Computed values

r²SCAN predicts that Ge3Bi6SbAs2 in C2/m, no. 12 has a DOS within ~0.4 eV of E_F of 0.498 states/eV per atom.

HISS gives CoRh6Ag intermetallic in P4/mmm, no. 123 (remark: not the ground state) a DOS within ~0.4 eV of E_F of 0.667 states/eV per atom, a DOS spin polarization near E_F of -2.55 % and a maximum atom-resolved spin moment of 2.569 μB.

HISS gives manganese aluminum germanide (MnAlGe) in Pmmn, no. 59 (parallel spins) a DOS within ~0.4 eV of E_F of 0.290 states/eV per atom, a DOS spin polarization near E_F of -37.05 % and a maximum atom-resolved spin moment of 3.446 μB. Experimentally, MnAlGe (P4/nmm) has an ordered moment of 1.4 μB (powder, for Mn, neutron diffraction).

GGA-PBEsol gives Zr8In4GaSn3 intermetallic in I4/mmm, no. 139 (with the lattice vectors of Zr8In4Al3Ga) a DOS within ~0.4 eV of E_F of 0.566 states/eV per atom.

GGA-PBEsol gives Fe3Pd8 intermetallic in C2/m, no. 12 a DOS within ~0.4 eV of E_F of 0.864 states/eV per atom, a DOS spin polarization near E_F of -34.74 %, a G_H of 72.46 GPa, a Young's modulus (Voigt–Reuss–Hill average) of 193.8 GPa, a maximum atom-resolved spin moment of 3.274 μB and a ν_VRH of 0.337.

GGA-PBEsol gives V2Sn3SSe9 in P3m1 a DOS within ~0.4 eV of E_F of 0.426 states/eV per atom, a DOS spin polarization near E_F of 69.03 % and a maximum atom-resolved spin moment of 1.392 μB.

GGA-PBEsol predicts that Pd9NiAg2 intermetallic in P4/mmm, no. 123 ((001) in-plane biaxial strain of -1%) has a DOS within ~0.4 eV of E_F of 1.264 states/eV per atom, a DOS spin polarization near E_F of -20.16 %, a ΔE vs. the undeformed cell of 1.621 meV atom⁻¹ and an average of the two in-plane principal stresses (tension taken as positive) of -1.725 GPa.

GGA-PBEsol predicts that scandium manganese sulfide (ScMnS3) in Pnma, no. 62 has a DOS within ~0.4 eV of E_F of 0.527 states/eV per atom, a DOS spin polarization near E_F of -19.06 % and a maximum atom-resolved spin moment of 3.185 μB.